Computed values

DFT (LDA) gives MgSn3O4 in P4mm a ΔH_f of -1.75 eV/atom.

PBE+U predicts that orthorhombic CrZnRbF6 in Imma, orthorhombic has a ΔH_f of -2.95 eV/atom.

DFT (LDA) predicts that ScHg3C in Pm-3m has a ΔH_f of 0.83 eV/atom.

WC predicts that Sn2ZrTiO6 in Pmm2 (remark: doubtful: it includes the strain energy of another functional's geometry) has a ΔH_f of -2.41 eV/atom.

TPSS predicts that trigonal NiCo2Si3 in P-3m1, trigonal (remark: doubtful: it includes the strain energy of another functional's geometry) has a ΔH_f of -0.46 eV/atom.

DFT (LDA) gives BiMnS3 in C2/m (remark: doubtful: it includes the strain energy of another functional's geometry) a ΔH_f of -0.41 eV/atom.

PET-OMat-S (machine-learned potential) predicts that monoclinic NiFe7 in C2/m, monoclinic has a ΔH_f of 0.01 eV/atom.

DFT-PBE predicts that monoclinic CrCuO2 in C2/m, monoclinic has a ΔH_f of -1.46 eV/atom. Experiment gives CrCuO2 (delafossite 3R, R-3m) a formation enthalpy of -1.738 eV/atom (powder, 298 K, third-law analysis of literature emf data with measured heat capacity).

PET-OMAD-S (machine-learned potential) gives AlB5P6 in Pm (remark: doubtful: it includes the strain energy of another functional's geometry) a ΔH_f of -0.30 eV/atom.

PW91 predicts that trigonal W7VN8 in P3m1, trigonal (remark: doubtful: it includes the strain energy of another functional's geometry) has a ΔH_f of -0.35 eV/atom.

DFT (r2SCAN) predicts that orthorhombic Ti2HfPb3O9 in Cmmm, orthorhombic has a ΔH_f of -2.65 eV/atom.

DFT-PBEsol gives NbZrSi2O8 in I-4 (remark: doubtful: it includes the strain energy of another functional's geometry) a ΔH_f of -2.84 eV/atom.

TPSS gives SnZrS2Se2 in P3m1 (remark: doubtful: it includes the strain energy of another functional's geometry) a ΔH_f of -0.73 eV/atom.

DFT-PBE predicts that rhombohedral PbB2GeO6 in R-3, rhombohedral has a ΔH_f of -1.89 eV/atom.

SevenNet-0+D3(BJ) (machine-learned potential) gives BaSrHf2O6 in P4/mmm a ΔH_f of -3.50 eV/atom.

PBE+D3(BJ) gives Ta2PdS6 in C2/m a ΔH_f of -0.95 eV/atom.